PET-OMat-S (machine-learned potential) run on Au₇Fe in I4/mmm, +2% uniaxial strain parallel to [110] finished: volume = 17.5 Å3/atom
GGA-PBEsol run on Zr₂SrBaTe₆ in P-6m2 finished: volume = 32.6 Å3/atom
r²SCAN+rVV10 run on HfTe₂ in P-3m1, external pressure of 2 GPa finished: volume = 29.0 Å3/atom
LAK run on NiAs-type ZrTe in P6₃/mmc (remark: doubtful) finished: average Fermi velocity = 3.440 10⁵ m/s
GGA-PBEsol run on TiBiO₃ in Pm-3m, external pressure of 2 GPa finished: N(E) within ~0.2 eV of EF = 0.444 states/eV per atom
rSCAN run on B19 PtTi in Pmma finished: calculated VBM–CBM gap = 0.00 eV
GGA-PBEsol run on CdZn2O3 in P63mc finished: single-crystal elastic constant C44 = 21.26 GPa
PET-OMAD-S (machine-learned potential) run on MgRuP2 in R3m finished: volume = 20.1 Å3/atom
r²SCANh run on Ge₂ZrHfO₆ in Pmm2 finished: calculated VBM–CBM gap = 2.26 eV
revPBE run on CdFeCo₂ in Fm-3m finished: volume = 13.6 Å3/atom
GGA-PBE run on Sn₂Ni₂Cu₃Ag in R3m, external pressure of 10 GPa finished: volume = 13.8 Å3/atom
GGA-PBE run on SnNiCuAg in F-43m, (001) plane strained biaxially by +1.5% finished: ρ = 9.365 g/cm3, mean distance to the closest neighbouring atom = 2.719 angstrom, minimum distance from Ni to its nearest neighbors = 2.719 angstrom, d_max from Ni to its first coordination shell = 2.719 angstrom
MACE-MPA-0 (machine-learned potential) run on ZrHfSr₂O₆ in P4/mmm finished: volume = 14.5 Å3/atom
MACE-MPA-0 (machine-learned potential) run on Co3Ni3P2As4 in Cm, +1.6% biaxial strain in the (010) plane, other dimensions held finished: elastic strain energy = 6.376 meV/atom, average in-plane stress (tensile positive) = 4.536 GPa
HSE06+D3(BJ)-ATM run on ZnMg₃O₄ in Cmmm, (001) plane strained biaxially by -1.2% finished: calculated VBM–CBM gap = 5.38 eV
GGA-PBEsol run on WS₂, two-dimensional (2D) nanosheet finished: work function = 5.57 eV
EAM (force field) run on FePt in Pm-3m, constrained to the CoFe lattice (remark: without LO-TO splitting) finished: highest phonon wavenumber at q = 0 (without LO–TO splitting) = 276 cm⁻¹
GGA-PBE run on Ni₃PtCo₃Fe in Pmm2 finished: magnetic moment per atom = 1.26 μ_B/atom
MS2 run on α-Ti finished: electronic density of states at the Fermi level N(EF) = 0.822 states/eV per atom, energy difference ΔE with respect to the P6/mmm phase = 0.15 meV/atom
BLYP run on MgCaOS in Pm, Pm ordering, 67% unlike pairs (remark: doubtful: the cells may differ in a second way, such as a distortion that only some of them made, so their differences needn't come from the stated change) finished: volume = 18.6 Å3/atom
r²SCAN run on purple plague (Al₂Au) in Fm-3m, external pressure of 20 GPa finished: volume = 16.0 Å3/atom [observed: Al2Au (Fm-3m) at ambient pressure: volume 18.00 Å³/atom (diffraction)]
GLLB-SC run on SnGeSeTe, two-dimensional (2D) nanosheet, uniaxially strained by +3% along a shortest lattice vector, transverse dimensions unchanged finished: calculated minimum direct energy gap = 1.446 eV
GGA-PBEsol run on Al₄CoIr in Cmmm, +0.75% uniaxial strain parallel to [100] finished: N(E) within ~0.2 eV of EF = 0.422 states/eV per atom, elastic strain energy = 0.802 meV/atom, uniaxial stress (tension positive) = 2.376 GPa
GGA-PBEsol run on TiSnPb₂O₆ in Imm2 (remark: without LO-TO splitting) finished: highest phonon wavenumber at q = 0 (without LO–TO splitting) = 773 cm⁻¹
rVV10 run on Ge₂Y₂Te₅ in P-3m1 (remark: without LO-TO splitting) finished: highest phonon wavenumber at q = 0 (without LO–TO splitting) = 181 cm⁻¹
revPBE run on TiGeS₂Se₂, two-dimensional (2D) nanosheet, constrained to the SnGeS₂Se₂ lattice (remark: doubtful) finished: N(E) within ~0.2 eV of EF = 0.297 states/eV per atom
optB86b-vdW run on Pb₂ScPS₆ in Fm-3m, external pressure of 2 GPa finished: volume = 20.4 Å3/atom
vdW-DF-C09 run on NbTaK₂O₆ in P4mm, (001) plane strained biaxially by +1% finished: volume = 12.9 Å3/atom
DFT-LDA run on anatase (TiO₂) finished: calculated minimum direct energy gap = 2.385 eV [observed: smallest direct gap 3.5 eV (anatase)]
HSE06@PBE run on Pb₃SSe₂ in P-3m1 finished: calculated VBM–CBM gap = 0.56 eV
MACE-MPA-0 (machine-learned potential) run on ZrHfCN in P2/m, -1% uniaxial strain parallel to [001] finished: volume = 12.2 Å3/atom
GGA-PBEsol run on Nb₃Sc in P2/m, [100] axis strained by -3%, remaining dimensions unchanged finished: mean distance to the closest neighbouring atom = 2.760 angstrom, minimum distance from Nb to its nearest neighbors = 2.760 angstrom, d_max from Nb to its first coordination shell = 3.502 angstrom